Simulation summary

rigid-ion Morse (force field) gives ordered Mg0.75Zn0.25O (No. 12) (C2/m atomic arrangement with 42% mixed pairs) a volume per atom of 9.4 Å3/atom. PET-OMAD-S+D3(BJ) (machine-learned potential) gives C7 Si1 (No. 215) a volume per atom of 6.7 Å3/atom. MACE-MPA-0 (machine-learned potential) predicts that Ca1 Ga1 O6 Sr1 Ta1 (No. 82) (+2.4% isotropic strain within the (001) plane) has a volume per atom of 12.7 Å3/atom. PBE gives Sn2Si3Ge4C (P3m1) (at 4 GPa) a volume per atom of 21.2 Å3/atom. PBE predicts that Cu2 Mg1 O4 (No. 160) has a volume per atom of 10.5 Å3/atom. When GaN (P63mc) is measured, the volume is 11.52 Å³/atom (diffraction). PBEsol gives gallium(III) nitride (No. 166) a volume per atom of 11.9 Å3/atom. In the lab, unstrained Si2N2O (Cmc21) shows a volume of 11.76 Å³/atom (diffraction). PET-OMat-S (machine-learned potential) gives disilicon dinitride oxide (No. 36) (under uniaxial strain of -2.4% in the [010] direction) a volume per atom of 12.0 Å3/atom. r²SCAN gives Al2 Bi3 In1 (No. 156) a volume per atom of 34.6 Å3/atom. CHGNet 0.3.0 (machine-learned potential) predicts that ordered Ca0.25Sr0.75 (No. 221) has a volume per atom of 51.6 Å3/atom. MACE-MPA-0 (machine-learned potential) predicts that AlNO4 (I-4) has a volume per atom of 11.3 Å3/atom. In experiments on Al2 Ge2 La1 (P-3m1), the volume is 22.43 Å³/atom (diffraction). PBE gives Al2 Ge2 La1 (No. 164) a volume per atom of 23.0 Å3/atom. r²SCAN predicts that Al1 As6 Ga3 In2 (No. 1) has a volume per atom of 24.6 Å3/atom. In the lab, unstrained VC (Fm-3m) shows a volume of 9.14 Å³/atom (diffraction). MACE-MPA-0 (machine-learned potential) gives WC-type vanadium monocarbide (+2% isotropic strain within the (0001) plane) a volume per atom of 9.7 Å3/atom. MACE-MPA-0 (machine-learned potential) predicts that Hf1 N5 Nb2 Ti2 (No. 160) (under uniaxial strain of -1% in the [0001] direction) has a volume per atom of 10.5 Å3/atom. vdW-DF-cx predicts that Ag1 In1 S1 Se1 (No. 24) has a volume per atom of 26.3 Å3/atom. PBE predicts that Ag2 Se4 Sr1 Zr1 (No. 35) has a volume per atom of 25.9 Å3/atom. In the lab, unstrained PtSe2 (P-3m1) shows a volume of 20.18 Å³/atom (diffraction). PBE+D3(BJ) predicts that 1T-PtSe2 (P-3m1) (-3% biaxial strain in the (0001) plane) has a volume per atom of 19.5 Å3/atom. PET-OMAD-S (machine-learned potential) gives C1 N1 Nb2 (No. 65) (Cmmm atomic arrangement) a volume per atom of 10.8 Å3/atom. WC predicts that ordered In0.5Al0.5P0.5As0.5 (No. 25) has a volume per atom of 24.3 Å3/atom. In experiments on Mo (Im-3m), the volume is 15.59 Å³/atom (diffraction). r2SCAN+SOC gives molybdenum a volume per atom of 15.7 Å3/atom. LDA gives ordered CdSn0.5Ge0.5As2 (No. 1) a volume per atom of 26.0 Å3/atom. Experimentally, LuTaO4 (P2/c) has a volume of 11.92 Å³/atom (diffraction). MACE-MPA-0+D3(BJ) (machine-learned potential) gives lutetium tantalate (No. 115) a volume per atom of 10.9 Å3/atom. LDA predicts that Si2CO6 (C2) (-0.5% biaxial strain in the (001) plane) has a volume per atom of 10.0 Å3/atom. PET-MAD-S 1.6+D3(BJ) (machine-learned potential) predicts that N8 Si5 Ti1 (No. 82) has a volume per atom of 10.0 Å3/atom.